1. YbCuAs<sub>2</sub> [P4/nmm]: DFT-HSE06 calculated band gap 0.00 eV
2. LaBiO<sub>2</sub>Se(010) surface [P2<sub>1</sub>/m], t<sub>film</sub> = 4.1 Å: DFT-HSE06 calculated band gap 3.36 eV
3. ZnPS<sub>3</sub> [P-1], freestanding sheet, layer count 1: HSE06+D3 calculated band gap 4.32 eV; vs experimental value: bulk ZnPS3 (C2/m): band gap 3.4 eV
4. NaAgZnSnS4 [I-4]: DFT-HSE06 calculated band gap 2.09 eV
5. Mg<sub>5</sub>Y(10-10) surface [R32], t<sub>film</sub> = 9.6 Å: DFT-PBEsol calculated band gap 0.00 eV
6. Ba<sub>3</sub>Y<sub>4</sub>O<sub>9</sub> [R3]: DSH calculated band gap 5.99 eV; vs experimental value: band gap 5.59 eV (powder, diffuse reflectance)
7. NbO<sub>2</sub> (niobium dioxide) [P2<sub>1</sub>/c], (001) facet, t<sub>film</sub> = 5.1 Å: DFT (LDA) calculated band gap 0.71 eV; vs experimental value: bulk NbO2 (I41/a): band gap 0.88 eV
8. B<sub>2</sub>NP(110) surface [Pmc2<sub>1</sub>], t<sub>film</sub> = 5.0 Å: HLE17 calculated band gap 2.91 eV